Simulation summary

[r²SCAN] orthorhombic NaLaO2 (Pnma): volume = 15.8 Å³ per atom
[GGA-PBE] orthorhombic BeP2O6 (I2_12_12_1): volume = 17.1 Å³ per atom; vs experiment: BeP2O6 (P21/c): volume = 11.51 Å³/atom (diffraction)
[r²SCAN] triclinic Na3V2Te2O12 (P1): volume = 13.9 Å³ per atom
[r2SCAN+rVV10] tetragonal CaPb2Br2F4 (P4mm): volume = 25.2 Å³ per atom
[r²SCAN] tetragonal MgAu2O4 (I4_1/amd): volume = 14.5 Å³ per atom
[r²SCAN] monoclinic CuMnF4 (C2/m): volume = 12.2 Å³ per atom
[GGA-PBE] CaCu5-type LaNi5 (P6/mmm): volume = 14.4 Å³ per atom; vs experiment: volume = 14.42 Å³/atom (diffraction)
[r²SCAN] hexagonal LuPtPb (P-62m): volume = 21.8 Å³ per atom
[r2SCAN+rVV10] trigonal K3Zn2GaSb3 (P31m): volume = 31.0 Å³ per atom
[LDA] hexagonal Ba3IrSi3N3 (P6_3/m): volume = 25.5 Å³ per atom
[r²SCAN] orthorhombic Rb2AgBi (Cmcm): volume = 39.8 Å³ per atom
[r²SCAN] UVN3 (Pnma): volume = 11.0 Å³ per atom
[r2SCAN+rVV10] monoclinic TlMgPS4 (C2/m): volume = 23.4 Å³ per atom
[GGA-PBE] CuWO4 (P-1): volume = 12.0 Å³ per atom; vs experiment: volume = 11.10 Å³/atom (diffraction)
[r²SCAN] Sr3EuN2Cl2 (Cm): volume = 22.6 Å³ per atom
[r²SCAN] trigonal Ni3In2S2 (P-3m1), nonmagnetic calculation: volume = 18.3 Å³ per atom
[r2SCAN+U] rhombohedral CeMoO3 (R3c): volume = 13.4 Å³ per atom
[HSE] rhombohedral CrV(BO3)2 (R-3): volume = 8.8 Å³ per atom
[r2SCAN+rVV10] rhombohedral LiGe3SbTe5 (R3m): volume = 27.4 Å³ per atom
[HSE] cubic LaPdBi (F-43m): volume = 27.4 Å³ per atom
[r2SCAN+rVV10] orthorhombic B3O4F (Cmc2_1), nonmagnetic calculation: volume = 11.7 Å³ per atom
[GGA-PBE] hexagonal Ti7In2B10 (P-6m2): volume = 10.9 Å³ per atom
[r²SCAN] Tl2AgGaF6 (C2/m): volume = 15.9 Å³ per atom
[r²SCAN] orthorhombic U3O7 (Immm): volume = 11.8 Å³ per atom